Simulation summary

Ga1 N1
functional: DFT (PBE)
computed band gap: 1.71 eV
experiment: band gap = 3.34 eV

C4 Ge3 Si1 (P-43m, #215)
functional: GW (G₀W₀@PBE)
computed band gap: 2.41 eV

Al2 As1 Sb1 (P3m1, #156), +1% (0001) biaxial strain
functional: DFT (PBE)
computed band gap: 0.26 eV

Ga1 N2 Y1 (P3m1, #156)
functional: GW (G₀W₀@LDA)
computed band gap: 1.80 eV

L12 Cu3Ag (Pm-3m), +2% biaxial strain in the (001) plane
functional: TPSS
computed band gap: 0.00 eV

beta-Ge<sub>3</sub>N<sub>4</sub>
functional: WC
computed band gap: 2.14 eV

As1 Cl1 O4 Y4 (P2/m, #10), +1% axial strain along [010] at fixed cross-section
functional: PBE0@PBE
computed band gap: 2.57 eV

Br3 Cs2 I3 Pb2 (Pmmm, #47)
functional: DFT (PBE)
computed band gap: 1.18 eV
experiment: Br3 Cs2 I3 Pb2 (alloy, Pnma): band gap = 2.17 eV (film, 295 K, optical absorption)

CaAl2Si2-type BaCd<sub>2</sub>As<sub>2</sub> (P-3m1, #164)
functional: r2SCAN meta-GGA
computed band gap: 0.72 eV
experiment: band gap = 0.73 eV (powder, photoluminescence)

Hf1 O4 Sn1 (P-4m2, #115)
functional: DFT (PBEsol)
computed band gap: 1.86 eV

Ge1 Si5 W3 (Cm, #8), +1.5% uniaxial strain parallel to [010]
functional: revTPSS
computed band gap: 0.00 eV

Cs1 I2 Li1 (P-3m1, #164)
functional: GW (G₀W₀@PBE)
computed band gap: 5.13 eV

Br1 Cl1 N2 Zr2 (Pmm2, #25), -0.8% (001) biaxial strain
functional: DFT-LDA
computed band gap: 1.83 eV

Mo1 S2 Te2 W1 (P-6m2, #187), -1.6% (0001) biaxial strain
functional: r²SCAN+rVV10
computed band gap: 0.00 eV

Mo1 O6 W1 (P4/nmm, #129), ordered P4/nmm structure with 100% unlike-atom pairs
functional: DFT (PBEsol)
computed band gap: 0.16 eV

B1 LiH, under biaxial strain of +2% in the (001) plane, other dimensions fixed
functional: GW (G₀W₀@PBE)
computed band gap: 4.67 eV

Ca2 Pb3 Sn3 (P-4m2, #115)
functional: PBE+D3(BJ)
computed band gap: 0.00 eV

Ag2 Au1 Zn1 (Pmm2, #25)
functional: DFT (PBE)
computed band gap: 0.00 eV

K3 Nb1 O8 (I-42m, #121), +2% (110) biaxial strain
functional: HSE06@PBE
computed band gap: 5.15 eV

Ge5 Si3 (Pmm2, #25)
functional: WC
computed band gap: 0.24 eV

Br1 F1 Rb2 (P4/mbm, #127)
functional: HSE06@PBE
computed band gap: 4.68 eV

KAlSiO4 (P31c), -2% biaxial strain in the (0001) plane
functional: HSE06@PBE
computed band gap: 6.47 eV

Au1 Cl6 Na2 Y1 (Fm-3m, #225)
functional: r2SCAN meta-GGA
computed band gap: 2.27 eV

ZrV2N3 (Immm)
functional: DFT (PBEsol)
computed band gap: 0.00 eV